Calculated properties

Crystal	Space group	Case	Theory	Remark	Calculated band gap [eV]	expt.
Ti₆AsPO	Cm, monoclinic	-	HSE06	-	0.00	-
Ba2Sr2SeTe3	Cmmm	-	AM05	-	2.00	-
YSI	Pmmn	sheet, 2 layers	HSE06+D3	-	3.74	-
LaIrGe2Si	I4mm	(100) surface, 8.8 Å film	PBEsol	-	0.00	-
scheelite yttrium niobate	-	(101) surface plane, 9.3 Å slab	HSE06	doubtful: the cells may differ in a second way, such as a distortion that only some of them made, so their differences needn't come from the stated change	5.31	bulk YNbO4 (monoclinic fergusonite, C2/c): band gap 4.55 eV (powder, UV-vis diffuse reflectance)
AgCoCl3	Cmc21	sheet, 2 layers	HISS	not the ground state	4.39	-
Ta4W5	P-3m1	(10-10) surface, 7.8 Å film	HSE06	-	0.00	-
rubidium hydrosulfide	R3m, rhombohedral	(112̄0) surface plane, 10.3 Å slab	r²SCAN	-	3.55	-
InAl₂GaAs₂Sb₂	Cm, monoclinic	-	HSE06	-	1.05	-
NbPd	P4/mmm	(110) surface, 5.9 Å film	r²SCAN+rVV10	-	0.00	-
intermetallic YPdNiIn	-	(110) film, thickness: approx. 9 Å	HISS+SOC	-	0.00	-
rubidium hexachlorozirconate	I4/m, tetragonal	-	HSE06	-	5.07	-
Te₂As₂S	C2/m, monoclinic	-	rVV10	-	0.45	-
Ti₈ZnSb₂ (titanium zinc antimonide)	C2/m, monoclinic	-	HSE06	-	0.00	-
Hf5VRu4	P4/mmm	-	HISS	not the ground state; doubtful	0.00	-
Rb2HfCl6	R-3	(10-11) surface, 11.6 Å film	HSE06	-	5.56	-
V₄AgGaC₂ (vanadium silver gallium carbide)	P6̄m2, hexagonal	(112̄0) surface plane, 7.2 Å slab	HSE12	-	0.00	-
InGeTe₃	R3̄, rhombohedral	sheet, number of layers: 2	SCAN	-	1.02	-
intermetallic Ti₂TaNi₂Al₅	P4/mbm, tetragonal	(100) surface plane, 4.3 Å slab	HSE12s	-	0.00	-
CaGaAl2	Pnma	(001) surface, 16.9 Å film	HSE06	-	0.00	-
KGeO₆I	P312, trigonal	(112̄0) surface plane, 10.1 Å slab	TM	-	1.52	-
YScGe₄ (yttrium scandium germanide)	P2/c, monoclinic	-	HSE06	-	0.00	-
PuPd₂Si₂ (plutonium palladium silicide)	I4/mmm, tetragonal	-	PBEsol+SOC	not the ground state	0.00	-
AgMnO₂ (silver manganese oxide)	C2/m, monoclinic	(010) surface plane, 8.6 Å slab	HSE06	not the ground state	1.94	bulk AgMnO2 (C2/m): band gap 1.43 eV (powder, indirect optical transition)